r²SCAN predicts that LaMg2Ga2 (space group I4/mmm, #139) has a volume of 23 Å³ per atom.
r²SCAN gives IrGa3 (space group P4_2/mnm, #136) a volume of 18 Å³ per atom.
r²SCAN gives MgGa2 (space group Cmmm, #65) a volume of 18 Å³ per atom. Experiment gives MgGa2 (P63/mmc) a volume of 19.01 Å³/atom (diffraction).
HSE06 gives Sr2AlSbO6 (space group R3, #146) a volume of 13 Å³ per atom.
r²SCAN+rVV10 predicts that SrSnGeSe4 (space group Ama2, #40) has a volume of 28 Å³ per atom.
r²SCAN gives tin difluoride (space group Fdd2, #43) a volume of 19 Å³ per atom. As measured, SnF2 (P212121) has a volume of 18.11 Å³/atom (diffraction).
r²SCAN+rVV10 predicts that Zr2Te4O11Cl2 (space group P-1) has a volume of 17 Å³ per atom. Measurements on it find a volume of 16.95 Å³/atom (100 K, diffraction).
r²SCAN gives Zn2PI (space group P-4m2) a volume of 25 Å³ per atom.